* tetragonal Cs1 Mn2 P2 in No. 139: DFT (PBE) volume 21.6 Å^3/atom [measured: volume = 23.87 Å³/atom (diffraction)]
* orthorhombic Ge4 Hf1 Nb1 in No. 22: DFT (PBE) volume 17.2 Å^3/atom
* monoclinic Bi1 S2 Se2 V1 in No. 6: PBE+D3(BJ) volume 22.2 Å^3/atom
* orthorhombic Ag1 Cu1 O1 in No. 67: MACE-MPA-0 (machine-learned potential) volume 15.8 Å^3/atom
* monoclinic Au3 Co1 Cu2 In6 in No. 10: DFT (PBEsol) volume 20.2 Å^3/atom
* GeSb2Te4 in R3m: rev-vdW-DF2 volume 31.2 Å^3/atom
* cubic ordered Al₀.₂₅In₀.₇₅Sb in No. 215: DFT (r2SCAN) volume 33.7 Å^3/atom
* orthorhombic Ge1 Na2 S3 in No. 36: MACE-MPA-0 (machine-learned potential) volume 25.7 Å^3/atom
* tetragonal Ge1 La1 Sc1 in No. 139: PET-MAD-S 1.6 (machine-learned potential) volume 25.8 Å^3/atom
* monoclinic S4 Sn1 V1 in No. 12: PBE+D3(BJ) volume 19.5 Å^3/atom
* hexagonal ordered Ta₀.₅Nb₀.₅C in No. 187: MACE-MPA-0 (machine-learned potential) volume 11.3 Å^3/atom
* trigonal ordered In₀.₂₅Ga₀.₇₅P in No. 156: SevenNet-0 (machine-learned potential) volume 22.2 Å^3/atom